DFT results

formula & space group & case & lab value & theory & remark & result \\
\hline
Hf2PbC & P63/mmc & - & - & WC & - & density of states within about 0.2 eV of the Fermi level 0.382 states/eV per atom \\
YScGaN$_3$ & Pmmm & on the lattice of YScAlN3 & - & DFT-PBE & - & theoretical smallest direct gap 0.849 eV \\
L12 Pt$_3$Sn & - & -2.25% biaxial strain in the (110) plane & - & DFT-PBEsol & without LO-TO splitting & highest zone-center phonon 188 cm-1 \\
Li$_2$InFeSe$_4$ & F222 & - & - & DFT-PBE & - & density 4.976 g/cm³; mean distance to the nearest neighbour 2.611 Å; lattice constant a 7.766 Å; lattice constant b 7.769 Å; lattice constant c 11.07 Å; mean distance from the Se site to its first shell of neighbours 2.730 Å \\
CdZn5SeTe5 & P3m1 & - & - & r2SCAN+D3(BJ) & - & hole mass (harmonic mean over directions) 0.343 m_e \\
Zr$_2$NbN$_3$ & Cmcm & - & - & DFT-PBE & doubtful & energy relative to the I4/mmm order 3.175 meV/atom \\
Co2Pd & P4/mmm & on the lattice of Co2Cu & - & TPSS & - & magnetic moment 1.4 μB/atom \\
cubic SrVO$_3$ & Pm$\bar{3}$m & no spin & SrVO3 (Pm-3m): volume 11.32 Å³/atom (diffraction) & DFT (r2SCAN) & - & volume 11 Å³/atom \\
NbMoS4 & P-6m2 & +1% uniaxial strain along [11-20], other dimensions held & - & GFN1-xTB (tight binding) & - & density of states within about 0.2 eV of the Fermi level 0.752 states/eV per atom; energy relative to the unstrained cell 0.776 meV/atom; uniaxial stress, positive in tension 1.266 GPa \\
VSnTe4 & P2/m & - & - & DFT (LDA) & - & density of states within about 0.2 eV of the Fermi level 0.635 states/eV per atom; largest spin moment on one atom 0.005 μB \\
TiAl$_2$ & I4/mmm & - & - & DFT-PBE & - & density of states within about 0.2 eV of the Fermi level 0.531 states/eV per atom; mean Fermi velocity 4.511 10⁵ m/s; shear modulus (Hill average) 33.66 GPa; Young's modulus (Hill average) 90.85 GPa; Poisson's ratio (Hill average) 0.349; longitudinal speed of sound in a polycrystal 6.478 km/s \\
wurtzite AlP & - & - & AlP (F-43m): band gap 2.45 eV (300 K) & DFT-PBE & - & theoretical band gap 2.0 eV \\